## K2MnCl4Br2 (space group I4/mmm)
HSE06 results
volume: 28.3 Å³ per atom

## CoPt3 (space group Pm-3m), (111) surface, 6.6 Å film
optB86b-vdW results
magnetic moment: 0.77 μB per atom

## NbW3S7Se (space group Cm), S_i⁰ defect, 24-atom simulation cell, with respect to the elemental phases
HSE06+D3(BJ) results
remark: doubtful: it includes the strain energy of another functional's geometry
defect formation energy: 1.96 eV

## TaSi2C3 (space group Cm), W_Ta defect (site 2 of 2), 1 of 6 replaced
r2SCAN results
energy of substitution: 1.13 eV

## In6AlSb7 (space group Cm), Sn_In defect (site 4 of 6), 1 of 18 replaced
HSE06 results
remark: doubtful: it includes the strain energy of another functional's geometry
energy of substitution: 1.11 eV

## Sc2S3 (space group P-1), I_S defect (site 2 of 6), 1 of 24 replaced
r2SCAN results
lattice parameter a: 6.425 angstrom
cell parameter along the b axis: 6.415 angstrom
lattice parameter c: 12.34 angstrom
mean dopant–neighbour distance over the 4 closest atoms: 2.972 angstrom
change in average atomic volume: 1.397 %

## Sc2PbZrO6 (space group R3), Hf_Sc defect (site 2 of 2), 1 of 8 replaced
r2SCAN results
lattice parameter a: 5.593 angstrom
lattice parameter c: 14.57 angstrom
mean dopant–neighbour distance over the 6 closest atoms: 2.103 angstrom
change in average atomic volume: 0.671 %

## ordered In0.4Ga0.6P0.2Sb0.8 (space group Cm), V_Sb⁰ defect (next to 3 Ga and 1 In), 30-atom simulation cell, with respect to the elemental phases
PET-OMat-S+D3(BJ) (machine-learned potential) results
defect formation energy: 1.88 eV

## rhombohedral LaFeO3 (space group R-3c)
PBEsol results
remark: doubtful
volume: 11.2 Å³ per atom
experiment: LaFeO3 (Pnma): volume = 12.10 Å³/atom (50 K, diffraction)

## Cd4Hg3S6Se (space group R3m), V_S⁰ defect (site 1 of 6), 42-atom simulation cell, with respect to the elemental phases
LDA results
remark: doubtful: it includes the strain energy of another functional's geometry
defect formation energy: 3.24 eV

## AuAl(100) surface (space group Pnma), d_slab = 6.2 Å
LDA results
remark: doubtful: it includes the strain energy of another functional's geometry
surface formation energy: 1.36 J m-2

## MnCoGe(10-10) surface (space group P63/mmc), d_slab = 7.0 Å
PBEsol results
surface formation energy: 2.15 J m-2

## LiSrBi (space group P4/nmm)
HSE12 results
volume: 29.2 Å³ per atom

## Ge4TeS3Se4 (space group P1)
rev-vdW-DF2 results
volume: 27.1 Å³ per atom

## Cr2FePt9 (space group P4/mmm), Pt_Fe⁰ defect, 48-atom simulation cell, with respect to the elemental phases
PBEsol results
defect formation energy: 0.74 eV

## La2GeI2 (space group P-3m1), two-dimensional structure, 3-layer-thick film
r²SCAN+rVV10 results
electron effective mass: 0.30 m₀

## La3O4At (space group P4/mmm)
r2SCAN results
lattice parameter a: 4.158 angstrom
lattice parameter c: 9.924 angstrom

## VW2(001) surface (space group I4/mmm), d_slab = 9.2 Å
HSE06 results
remark: doubtful: it includes the strain energy of another functional's geometry
surface formation energy: 4.72 J m-2

## BaScV2O8 (space group P-3m1)
HSE06 results
DOS within ~0.4 eV of EF: 0.220 states/eV per atom
spin polarization around the Fermi energy: -86.57 %
max. atomic spin moment ms: 0.185 μB

## Y8Sn5Bi (space group I-4), neutral Bi-on-Y antisite (site 1 of 2), 28-atom cell
r2SCAN results
mean outward displacement of first-shell atoms from the defect site: 0.022 angstrom
maximum displacement of a host atom from its unrelaxed position: 0.416 angstrom

## Zn6S5Se (space group C222), V_S⁰ defect (site 2 of 3), 24-atom simulation cell, with respect to the elemental phases
r2SCAN results
defect formation energy: 4.06 eV

## Ca3LaPt2Si2 (space group Pm)
PBEsol results
volume: 24.0 Å³ per atom

## Sr2PdZn(11-20) surface (space group R3m), d_slab = 4.4 Å
r²SCAN+SOC results
DOS within ~0.2 eV of EF: 0.386 states/eV per atom

## Nb4AgSnC2(11-20) surface (space group P-6m2), d_slab = 7.9 Å
HSE06 results
work function Φ: 3.70 eV